Ag$_{5}$PdAl (space group P1) was studied in MACE-MPA-0 (machine-learned potential), where its cell volume per atom equals 17 Å^3/atom.
Within SevenNet-0 (machine-learned potential), PdIn$_{2}$Br$_{4}$Cl$_{2}$ (space group I4/mmm) (-1.5% [001] uniaxial strain) is found to have a cell volume per atom of 30 Å^3/atom.
Sr$_{5}$Ag (space group P4/mmm) (biaxially strained by -1% in the (100) plane) was studied in HSE06, where its cell volume per atom equals 47 Å^3/atom.
Te2Se (space group R3m) (+1.2% biaxial strain in the (0001) plane) was studied in rev-vdW-DF2, where its cell volume per atom equals 31 Å^3/atom.
Within PET-OMat-S (machine-learned potential), Pd$_{3}$Fe (space group P6$_{3}$/mmc) is found to have a cell volume per atom of 15 Å^3/atom.
Within PBEsol, Ba$_{5}$Bi$_{2}$OTe (space group P4/mmm) is found to have a cell volume per atom of 38 Å^3/atom.
HfNi4Au (space group F-43m) was studied in TM, where its cell volume per atom equals 13 Å^3/atom.
MoCo$_{3}$ (space group R-3m) was studied in PBEsol, where its cell volume per atom equals 11 Å^3/atom. When MoCo3 (P63/mmc) is measured, the volume is 11.69 Å³/atom (diffraction).